DFT results

formula, symmetry, case, functional, volume [Å³ per atom], experimental value
Cr5Si3, I4/mcm, -, PBE, 12, volume 12.18 Å³/atom (diffraction)
PtTcCl6, C2/m, -, r2SCAN+rVV10, 24, -
HgPtF6, R-3, -, r2SCAN+rVV10, 14, -
NbNiBe, Pnma, no spin, r2SCAN, 12, -
Sc6NiSbTe, P-6, -, PBE, 22, -
BaBeSiO4, P63, -, PBE, 13, -
EuMo2Si2B4, Immm, -, PBE, 13, -
Ba2MgMoO6, Fm-3m, -, r2SCAN+U, 13, -
LiCrSe2, P63/mmc, -, r2SCAN, 19, -
Hf2Be4O, P-6m2, -, r2SCAN, 12, -
K3CoF6, I4/m, no spin, r2SCAN+U, 16, -
zinc-blende ZnS, -, -, r2SCAN, 20, volume 19.78 Å³/atom (diffraction)
BaNi5Si3, Cmcm, -, r2SCAN, 15, -
Cs4CrP2Cl, I4/m, -, r2SCAN+rVV10, 34, -
double perovskite La2CuRuO6, -, -, r2SCAN, 13, -
CaSi(BO3)2, R-3, -, r2SCAN, 9, -
ThMn3Al2, P6/mmm, -, r2SCAN, 18, -
1T-PtTe2, -, -, r2SCAN+rVV10, 25, volume 24.43 Å³/atom (diffraction)
Ho4OsCd3, Im-3m, -, r2SCAN, 23, -
CsTl4F5, P-1, -, r2SCAN, 25, -
BaThO3, Cmcm, -, r2SCAN, 18, BaThO3 (Pm-3m): volume 17.98 Å³/atom (diffraction)
Rb2Li2Lu2O5, P3m1, -, r2SCANh, 14, -
Ba3HgTa2O9, P-3m1, -, r2SCANh, 15, -
HfNi4Ga3, P4/mmm, -, r2SCAN, 13, -
LuCrSe3, R3c, -, r2SCAN+rVV10, 23, -
SiH2Te, P21/c, -, r2SCAN+D4, 19, -
Sr2GeS4, P21, -, r2SCAN+rVV10, 25, -
Pb2TiO3(CO3), R-3, -, r2SCAN, 15, -
BaPt4Se6, C2/m, no spin, r2SCAN, 25, -
Rb2VOCl4, P4mm, -, r2SCAN+U, 28, -
FeO2, I-42d, -, r2SCAN+U, 15, FeO2 (P1): volume 14.21 Å³/atom (diffraction)
KNaS, Pnma, -, r2SCAN, 25, -